compound	space group	observed	theory	mean atomic volume [Å^3/atom]
TaVB4	Immm	-	GGA-PBE	9
TiMoN2	P-6m2	-	GGA-PBEsol	10
Zn2SeTe	R3m	-	GGA-PBE	27
Al4PBi2Sb	P3m1	-	GGA-PBE	29
Cd2SeTe	P3m1	-	PET-MAD-S 1.6 (machine-learned potential)	32
TiVO4	Pmn21	-	GGA-PBE	17
La3ZnO4	P-43m	-	MACE-MPA-0 (machine-learned potential)	23
Hf2Te2H3F	Fmmm	-	PET-MAD-S 1.6 (machine-learned potential)	22
Bi4Sb3As	R3m	-	GGA-PBEsol	31
ZrTiSi4	Amm2	-	GGA-PBE	16
LaB2O4Br	P-1	-	r²SCAN	14
NaAgPdH4	I-4m2	-	SevenNet-0 (machine-learned potential)	11
w-boron nitride	P63mc	BN (F-43m): volume 5.91 Å³/atom (diffraction)	GGA-PBEsol	6
yttrium nickel borocarbide	I4/mmm	-	PET-OMat-S (machine-learned potential)	11
rock-salt yttrium arsenide	Fm-3m	volume 24.21 Å³/atom (diffraction)	r²SCAN	25
In3AsSb2	P3m1	-	PET-MAD-S 1.6 (machine-learned potential)	33